Simulation summary

Ti2Mo9Cu [C2/m] by EAM (force field) → volume 16 Å³/atom
Ba$_3$Co$_8$B$_6$ [Fmmm, #69] by DFT (PBE) → volume 13 Å³/atom
TlBi [Pm-3m], at 1.5 GPa by PET-OMAD-S (machine-learned potential) → volume 28 Å³/atom
Ge$_5$Sn [P2/m, #10] by DFT (PBEsol) → volume 25 Å³/atom
HfSi3C2Ge2 [P3m1] by PET-OMAD-S (machine-learned potential) → volume 15 Å³/atom
In$_2$GaPAs$_2$ [Cm, #8], -0.5% [001] uniaxial strain by MACE-MPA-0 (machine-learned potential) → volume 27 Å³/atom
Fe$_2$CoNi [P4/mmm, #123] by DFT (PBEsol) → volume 11 Å³/atom
GeSi$_3$C$_3$Sn [C2, #5] by SCAN → volume 14 Å³/atom
InCu$_7$O$_4$ [P2/m, #10], -1% [001] uniaxial strain by DFT (PBEsol) → volume 14 Å³/atom
L12 FeNi$_3$, +1.5% [001] uniaxial strain by DFT (PBEsol) → volume 11 Å³/atom; vs measured: unstrained FeNi3 (Pm-3m): volume = 11.14 Å³/atom (diffraction)
SnSiO4 [P21] by MACE-MPA-0+D3(BJ) (machine-learned potential) → volume 15 Å³/atom
MoSeS [P-3m1], -1.6% biaxial strain in the (0001) plane by PET-OMat-S+D3(BJ) (machine-learned potential) → volume 18 Å³/atom